Simulation summary

N12 run on C9H4Cl3IO (No. 2), at 6 GPa finished: calculated smallest direct gap = 3.181 eV
GFN1-xTB (tight binding) run on PtS (P42/mmc), +0.75% biaxial strain in the (001) plane (remark: doubtful: it relaxed to a cell whose proportions differ from the given one's by over 8%) finished: volume = 18.8 Å3/atom; vs lab value: unstrained PtS (P42/mmc): volume 18.36 Å³/atom (diffraction)
OFR2 run on LiZn2ScO4 (No. 121) finished: harmonic mean of the directional hole effective masses = 2.830 mₑ
r2SCAN+rVV10 run on TiSn4C5 (No. 156) finished: harmonic mean of the directional hole effective masses = 0.440 mₑ, median optical excitation energy = 4.759 eV
WC run on AuSn (No. 166) finished: formation energy from the elements = -0.17 eV/atom; vs lab value: AuSn (P63/mmc): formation enthalpy -30.5 kJ/mol, or -0.158 eV per atom (at 273 K, by metal solution calorimetry)
TASK run on BaPb3O4 (No. 190) finished: harmonic mean of the directional hole effective masses = 1.109 mₑ
MACE-MPA-0 (machine-learned potential) run on BiNbO4 (No. 36), +0.75% biaxial strain in the (001) plane finished: volume = 14.7 Å3/atom; vs lab value: unstrained BiNbO4 (P-1): volume 13.55 Å³/atom (diffraction)
DFT-PBEsol run on Ru2CuAl3 (No. 123) finished: bulk modulus B0 = 183 GPa
DFT-r2SCAN run on Co2PtCu2 (No. 166), on the lattice of Co2NiCu2 finished: total magnetic moment per atom = 0.75 μB per atom
AM05 run on ScPtCuTl (No. 216) finished: near-Fermi-level density of states (DOS, window half-width ≈ 0.2 eV) = 0.513 states/eV per atom, average electron speed at the Fermi level = 5.741 10⁵ m/s
DFT-HSE06 run on K4BeAsP (No. 160) finished: calculated smallest direct gap = 1.677 eV
r2SCAN+rVV10 run on CuSiS2Se (No. 12) finished: volume = 20.6 Å3/atom
DFT-r2SCAN run on V3Se2Te4 (No. 156), no spin (remark: doubtful: it includes the strain energy of another functional's geometry) finished: relative energy vs. FM start = 216.2 meV per V atom
RPA@r2SCAN run on InGeP (No. 156) finished: formation energy from the elements = 0.07 eV/atom
r2SCAN+D3(BJ) run on C22H32S4 (No. 2) finished: formation energy from the elements = -0.12 eV/atom
LDA (VWN) run on ZnHgSSe (No. 156) (remark: doubtful: the gap is so narrow that the bands may be crossed or inverted) finished: calculated smallest direct gap = 0.090 eV
DFT-PBEsol run on InSbF6 (No. 12), -1.5% uniaxial strain along [100] finished: volume = 17.8 Å3/atom
DFT-HSE06 run on RbAuF6 (No. 148) finished: calculated E_gap = 4.57 eV
r2SCAN-L run on hexagonal Al4SiC4 finished: volume = 11.1 Å3/atom; vs lab value: volume 11.20 Å³/atom (298 K, diffraction)
rVV10 run on MnC18N5H16O4 (P-1), +4.5% uniaxial strain along [001], other dimensions held finished: largest on-site spin moment = 3.201 Bohr magnetons, energy difference ΔE with respect to the unstrained lattice = 1.792 meV atom⁻¹, uniaxial stress σ (positive in tension) = 0.992 GPa
rev-vdW-DF2 run on ordered GaTe0.5S0.5 (No. 164) finished: volume = 26.2 Å3/atom
HISS run on CoPdFe6Pt2Ni6 (Cm) finished: calculated E_gap = 0.00 eV
PET-OMat-S (machine-learned potential) run on In4Al2N3P3 (No. 156) finished: volume = 19.0 Å3/atom
evGW0@PBEsol run on Sn6SSeTe4 (No. 8), on the lattice of Pb6SSeTe4 finished: calculated smallest direct gap = 0.384 eV
PET-OMat-S (machine-learned potential) run on Pt4Ge (P-1) finished: arithmetic mean of the Voigt and Reuss shear moduli = 32.20 GPa, Young's modulus (Voigt–Reuss–Hill average) = 91.74 GPa, polycrystalline Poisson's ratio ν (Hill average) = 0.425, isotropic aggregate VP = 3.689 km/s, vt (polycrystal) = 1.335 km/s, Debye temperature from elastic wave velocities = 180.4 K
DFT-PBEsol run on Cs2TlBr3 (No. 71) (remark: without LO-TO splitting) finished: highest Γ-point phonon frequency = 93 1/cm
DFT-HSE06 run on HfCuGeSi (No. 129) finished: near-Fermi-level density of states (DOS, window half-width ≈ 0.2 eV) = 0.282 states/eV per atom
DFT-r2SCAN run on LiZr4In (No. 65) finished: volume = 22.0 Å3/atom
DFT-HSE06 run on CoRh3Cu4Al8 (No. 44), +0.75% biaxial strain in the (001) plane finished: near-Fermi-level density of states (DOS, window half-width ≈ 0.4 eV) = 0.084 states/eV per atom
DFT-PBEsol run on NaLi2AcP2 (No. 164) (remark: doubtful) finished: static dielectric constant κ = 24.6
DFT-PBEsol run on Y4Ge2SeS (No. 160) finished: near-Fermi-level density of states (DOS, window half-width ≈ 0.4 eV) = 0.447 states/eV per atom
SevenNet-0 (machine-learned potential) run on CaYSeS (No. 160) (remark: without LO-TO splitting) finished: highest Γ-point phonon frequency = 235 1/cm